## Nb4C2BiS (P-6m2)
r²SCAN results
R at λ = 450 nm: 48 %
R at λ = 550 nm: 58 %
R at λ = 633 nm: 63 %
R at λ = 650 nm: 64 %

## MgTa₄Ir₅ (No. 123)
r²SCAN results
calculated fundamental gap including spin–orbit effects: 0.00 eV

## K2LiMgCl5 (Cmc21)
r2SCAN+rVV10 results
average Bader charge of K: 0.86 e
average Bader charge of Li: 0.90 e
average Bader charge of Mg: 1.74 e
average Bader charge of Cl: -0.87 e

## Sr₂PtGa₃Al₄ (No. 115)
r²SCAN results
B0: 69 GPa

## bismuth oxide (Bi₂O₃) (No. 1)
HSE results
calculated band gap Eg: 2.64 eV
observed: Bi2O3 (phase not stated): band gap = 2.8 eV (n-type electrode)

## Ca₂PdPtSn₄ (No. 38)
r²SCAN results
average Bader charge of Ca: 1.39 e
average Bader charge of Pd: -1.02 e
average Bader charge of Pt: -1.47 e
average Bader charge of Sn: -0.07 e

## TiMo (No. 65)
r²SCAN results
(ρλ)_max (worst transport axis): 6.00 ×10⁻¹⁶ Ω m²

## Mg₃Ir₅B₂ (No. 127)
r²SCAN results
remark: elastically unstable
calculated density: 13.3 g cm⁻³

## Tl₂MnGeCl₆ (No. 148)
r2SCAN+U+rVV10 results
unsigned on-site spin magnetic moment (Mn, w/ SOC): 4.44 μB

## SrSnS₃ (No. 62)
r²SCAN results
single-crystal elastic constant C44: 35.0 GPa
single-crystal elastic constant C55: 29.0 GPa
single-crystal elastic constant C66: 41.5 GPa

## zirconium diselenide (ZrSe₂) (No. 11)
r2SCAN shifted to the HSE06 gap results
long-wavelength refractive index: 3.29
ε∞: 10.8
589 nm refractive index: 4.29
optical birefringence (λ → ∞): 0.342
optical birefringence at 589 nm: 0.929
threshold energy for direct absorption of 1 per micrometer: 1.64 eV

## CaGa₂Cl₈ (No. 12)
r2SCAN+rVV10 results
heat of formation: -1.77 eV/atom

## K₃CeTa₂O₉ (No. 164)
r²SCAN results
nearest-neighbour Ta–O distance: 1.95 Å
nearest-neighbour Ce–O distance: 2.23 Å
nearest-neighbour K–O distance: 2.89 Å

## thallium fluoroberyllate (Tl₂BeF₄) (No. 62)
r2SCAN+SOC results
spin splitting ΔEVB: 0.00 meV
coefficient α of the SOC-induced valence-band spin splitting: 0.00 eV Å
CB spin splitting: 0.00 meV
SOC-induced spin-splitting parameter α (conduction band): 0.00 eV Å

## CuIn₅S₈ (No. 5)
r²SCAN results
electron mass 10° off the [101] direction: 0.19 m_0
electron mass 10° off the [101̄] direction: 0.20 m_0
effective electron mass in the b direction: 0.22 m_0
observed: CuIn5S8 (alloy, Fd-3m): electron mass = 0.2 m_e (fit to temperature-dependent Hall data)

## manganese (Mn) (No. 213)
r²SCAN results
single-crystal elastic constant C11: 150 GPa
single-crystal elastic constant C12: 28.4 GPa
single-crystal elastic constant C44: 78.7 GPa

## K₄Ru₂OBr₁₀ (No. 139), Mössbauer hyperfine parameters of 99Ru
r2SCAN+rVV10 results
ruthenium isomer shift referenced to metallic ruthenium: -0.41 mm/s
Ru quadrupole interaction eQV_zz: 0.60 mm/s
electric field gradient (EFG) Vzz at ruthenium nuclei: 7.69 ×10²¹ V/m²
quadrupole asymmetry parameter for ruthenium: 0.00

## Ba3V2O8 (R-3m)
HSE results
calculated smallest valence-to-conduction band separation at the same k-point: 5.55 eV
calculated fundamental gap including spin–orbit effects: 5.37 eV
observed: optical gap = 3.57 eV (powder, diffuse reflectance edge), band gap = 3.57 eV (powder, UV-vis diffuse reflectance)

## Ba₂Au₃Al (No. 25)
r²SCAN results
Fermi-level density of states: 0.58 per eV per atom

## Ca₂HfVO₆ (No. 14)
r2SCAN+U results
n(Hf 5d) per atom summed over filled states: 1.8
occupied Hf 5d band center relative to the valence band maximum: -4.43 eV
n(V 3d) per atom summed over filled states: 2.9
occupied V 3d band center relative to the valence band maximum: -3.67 eV
n(O 2p) per atom summed over filled states: 5.1
occupied O 2p band center relative to the valence band maximum: -3.44 eV

## LaY5Mg6 (Cmmm)
r²SCAN results
shear modulus: 22.1 GPa
Young's modulus (Y): 56.1 GPa
lateral contraction ratio ν: 0.27
calculated density: 3.56 g cm⁻³
bulk modulus: 40.5 GPa
universal elastic anisotropy index: 3.5

## YNi4Cu8 (I4/mmm)
r²SCAN results
remark: metallic, and in good metals electrons carry most of the heat
ratio of bulk to shear moduli (K/G): 2.64
speed of longitudinal sound waves: 5.25 km/s
shear wave velocity: 2.63 km/s
mean sound velocity vm: 2.95 km/s
θD: 380 K
κph,min: 1.1 W/mK

## CaPtGe (No. 62)
r²SCAN results
n(Pt 5d) per atom summed over filled states: 9.2
normalized first moment of the occupied Pt 5d projected density of states about EF: -3.43 eV
n(Ge 4s) per atom summed over filled states: 1.6
normalized first moment of the occupied Ge 4s projected density of states about EF: -8.80 eV
n(Ge 4p) per atom summed over filled states: 3.3
normalized first moment of the occupied Ge 4p projected density of states about EF: -3.10 eV

## YCu₂Au₄Al (No. 166)
r²SCAN results
heat of formation: -0.40 eV/atom